beta-cristobalite SiO2 [I-42d, #122] (uniaxial strain ε = +1% along [001]) was studied in DFT (PBEsol), where its directionally averaged hole effective mass (harmonic mean) equals 3.163 m0, its strain energy E_s equals 0.450 meV per atom and its uniaxial stress σ (positive in tension) equals 0.772 GPa.
α-GeTe [R3m] (at 1.5 GPa) was studied in DFT-LDA, where its average volume per atom equals 24.7 Å³/atom. Experimentally, GeTe (Fm-3m) at ambient pressure has a volume of 27.27 Å³/atom (diffraction).
Pd2AuSbSn [P3m1, #156] was studied in DFT (r2SCAN), where its ρλ along the c-axis equals 14.74 10⁻¹⁶ Ω m².
HfTi2CN2 [I4/mmm, #139] was studied in DFT (PBEsol) (remark: without LO-TO splitting), where its highest-frequency Γ mode without LO–TO splitting equals 653 cm-1.
Ta2RhCu [I4/mmm] was studied in SevenNet-0 (machine-learned potential), where its elastic stiffness constant C11 equals 200.0 GPa, its elastic stiffness constant C12 equals 162.6 GPa, its elastic stiffness constant C13 equals 180.2 GPa, its elastic stiffness constant C33 equals 258.4 GPa and its elastic stiffness constant C44 equals 69.01 GPa.
In2GaP2As [I-4m2] was studied in DFT (PBEsol), where its average volume per atom equals 24.4 Å³/atom.
Within DFT (r2SCAN), shandite-type In2Ni3S2 is found to have an average volume per atom of 16.1 Å³/atom.
Within DFT (PBEsol), TaTiHf2N4 [I-4m2, #119] is found to have an enthalpy of formation of -1.68 eV per atom.
Within DFT (r2SCAN), CaBr2 [Fm-3m, #225] is found to have an average volume per atom of 30.3 Å³/atom. Experiment gives CaBr2 (Pnnm) a volume of 32.74 Å³/atom (diffraction).
Pd2La [P6/mmm, #191] was studied in DFT (r2SCAN), where its ρ_0λ within the basal plane equals 13.55 10⁻¹⁶ Ω m² and its ρλ along the c-axis equals 29.41 10⁻¹⁶ Ω m².
TiHf2C2N [P3m1, #156] was studied in DFT (r2SCAN), where its bulk modulus B_0 equals 255 GPa.
GaAlAs2 [P3m1] (+1.2% uniaxial strain along [0001]) was studied in DFT (PBEsol) (remark: without LO-TO splitting), where its highest-frequency Γ mode without LO–TO splitting equals 351 cm-1.
rock-salt PbSe [Fm-3m, #225] was studied in PET-OMAD-S (machine-learned potential), where its VRH shear modulus G equals 21.63 GPa, its VRH-averaged elastic modulus E equals 56.38 GPa, its elastic stiffness constant C11 equals 123.7 GPa, its elastic stiffness constant C12 equals 9.79 GPa, its elastic stiffness constant C44 equals 9.78 GPa and its largest normal-mode wavenumber at the simulation cell's Brillouin-zone center equals 74.36 cm-1. Experimentally, it has a shear modulus of 25.3 GPa (rock salt, ultrasonic sound velocity), a Young's modulus of 65.2 GPa (300 K, from measured sound speeds, ultrasonic pulse-echo), a C11 of 123.7 GPa (rock salt, 298 K), a C12 of 19.3 GPa (rock salt, 298 K) and a C44 of 15.91 GPa (298 K).
Within DFT (PBEsol), L11 PtCu [R-3m] (+1.5% uniaxial strain along [0001]) is found to have a lattice parameter along the a axis of 2.694 angstrom, a c of 12.88 angstrom, a density of 15.91 g/cm3, a ⟨d_NN⟩ of 2.652 angstrom, a shortest Cu nearest-neighbour distance of 2.652 angstrom and a distance from Cu to its farthest first-shell neighbor of 2.694 angstrom. In the lab, unstrained PtCu (hongshiite, R-3m) shows a density of 15.63 g/cm³. In the lab, unstrained PtCu (L1_1 (rhombohedral, ordered), R-3m) shows a = 2.7, c = 12.9 Å.
rhombohedral Al4C3 [R-3m] was studied in DFT (PBEsol) (remark: without LO-TO splitting), where its highest-frequency Γ mode without LO–TO splitting equals 861 cm-1. As measured, it has a highest zone-centre phonon of 864.4 cm⁻¹ (powder, Raman).
Within DFT (PBEsol), 211 MAX phase AlNb2C (at 2 gigapascals) is found to have an average volume per atom of 14.2 Å³/atom.